NpSi (Cmcm): theory against experiment

Volume: calculated: DFT-r2SCAN 22.47 Å³/atom | measured: 21.04 Å³/atom (diffraction)